DFT results

DFT-r2SCAN run on sodium molybdenum oxide (NaMo2O6) (space group Fm-3m) finished: E_form = -2.14 eV/atom
r2SCAN+U run on cadmium cobalt oxide (CdCo2O4) (space group Fd-3m) finished: E_form = -1.25 eV/atom
DFT-r2SCAN run on β-GaO(OH) (space group Pmn2_1) finished: E_form = -1.69 eV/atom [observed: GaO(OH) (Pnma): formation enthalpy -705.1 kJ/mol (powder, from solubility measurements and heat-capacity entropy)]
DFT-r2SCAN run on K2CN2 (space group P2_1) finished: E_form = -0.57 eV/atom
DFT-PBEsol run on intermetallic BaIn3Sn (space group I4mm) finished: E_form = -0.39 eV/atom
r2SCAN+rVV10 run on KFeSe2 (space group C2/c) finished: E_form = -0.91 eV/atom
DFT-r2SCAN run on Si3AsP2Cl3 (space group P31m) finished: E_form = -0.67 eV/atom
DFT-r2SCAN run on NaNH2 (space group C2/c) finished: E_form = -0.40 eV/atom [observed: NaNH2 (Fddd): formation enthalpy -123.8 kJ/mol (298.15 K)]
DFT-r2SCAN run on intermetallic Pt4Ag4Cd (space group I4/mmm) finished: E_form = -0.07 eV/atom
r2SCAN+rVV10 run on sodium tin selenide (Na2SnSe3) (space group P2_1/c) finished: E_form = -0.92 eV/atom
DFT-HSE06 run on CsSrAs (space group P4/nmm) finished: E_form = -0.90 eV/atom
DFT-r2SCAN run on kalistrontite (K2Sr(SO4)2) finished: E_form = -2.23 eV/atom
r2SCAN+rVV10 run on Li2CdBr4 (space group Pmn21) finished: E_form = -1.39 eV/atom
DFT-r2SCAN run on 1T-HfTe2 (space group P-3m1) finished: E_form = -0.99 eV/atom
r2SCAN+rVV10 run on cesium yttrium zinc telluride (CsYZnTe3) (space group Cmcm) finished: E_form = -1.31 eV/atom
DFT-r2SCAN run on scandium molybdenum boride (ScMo2B4) (space group Immm) finished: E_form = -0.71 eV/atom